First-principles data

formula  symmetry  system  functional  remark  result  experimental value
Li2Zr3N4  R3m  -  r²SCAN  -  net moment 0.00 μB per atom  -
BaMgO2  R-3m  -  r²SCAN  -  bulk modulus 99 GPa  -
Co1 Cu3 Hf3 Si2  P-62m  -  r2SCAN+rVV10  the magnetic order is undecided  net moment 0.00 μB per atom  -
BaNi2(AsO4)2  R-3  -  r2SCAN+U+rVV10  -  shear modulus 48 GPa; Young's modulus 120 GPa  -
K3 N3 S1  Pnma  -  r2SCAN+rVV10  -  density 1.66 g/cm³; energy above competing phases 104 meV/atom; cohesive energy 3.47 eV/atom  -
Hf1 Sb1 Sc1  P4/nmm  -  r²SCAN  -  shear modulus 41 GPa; Young's modulus 108 GPa  -
In2 O4 Pt1  P21/c  -  HSE06  -  computed band gap 1.35 eV  -
Ba20 O21  I4/m  -  r²SCAN  -  net moment 0.00 μB per atom  -
Cd1 Li4 Te3  C2221  -  r2SCAN+rVV10  -  shear modulus 16 GPa; Young's modulus 40 GPa  -
La8Pb5Sb  I-4  -  r2SCAN+rVV10  38% if the elements aren't told apart  share of the equilibrium shape on its main form of face 11 %  -
Ca1 O16 Ta6  Pm  -  r²SCAN  -  density 8.49 g/cm³; cohesive energy 7.27 eV/atom  -
Al1 Si1 W3  P4/nmm  -  r²SCAN  -  energy of formation -0.10 eV per atom  -
Cd2 S4 Sn1  I-4  -  HSE06+D3  -  computed band gap 2.46 eV  -
Nb1 O3 Ti1 (0001) surface  R-3  -  r²SCAN  -  work function 3.77 eV  -
Ag1 As1 O4 Sr1  Cmcm  -  an optimally tuned hybrid with spin-orbit coupling  -  computed band gap 5.03 eV  -
zircon-type ZrSiO4  -  -  DD-r2SCANH with spin-orbit coupling  -  computed band gap 7.71 eV  band gap 6.5 eV (body-centred tetragonal, approximate experimental value)
tenorite (cupric oxide)  -  -  r2SCAN+U+rVV10  -  density 6.42 g/cm³; energy above competing phases 5 meV/atom  density 6.4 g/cm³ (tenorite)
Ca1 Ge2 O5  Pbam  -  r2SCANh  -  volume 10.8 Å³ per atom  Ca1 Ge2 O5 (P1): volume 11.28 Å³/atom (diffraction)
BiNbO4 (bismuth niobate)  C2/c  (110) surface  r²SCAN  -  surface energy 0.46 J/m²  -
N3 Na1 Y3  P4/mmm  -  r²SCAN  the magnetic order is undecided  largest atomic moment 0.05 μB; magnetisation 0.07 T; size of the spin polarisation at Fermi level 15 %  -
NiAs2O6  P-31m  (0001) surface, slab: large  the study of adsorption in HSE06 (starting from r2SCAN's structures)  -  adsorption energy of OH by HSE06 1.52 eV  -
Cd2Nb2O7 (cadmium pyroniobate)  Fd-3m  -  r²SCAN  -  energy of formation -2.36 eV per atom  -
As4 Ni3 Rh1 Se4 (100) surface  P1  slab: large  the study of adsorption in BEEF-vdW (on RPBE's structures)  -  spread of the adsorption energy of H over BEEF-vdW's ensemble 0.13 eV; spread of the adsorption energy of S over BEEF-vdW's ensemble 0.21 eV; spread of the adsorption energy of H less that of S over BEEF-vdW's ensemble 0.19 eV  -
SnGeO4  P21/c  -  r²SCAN  -  shear modulus 118 GPa; Young's modulus 301 GPa  -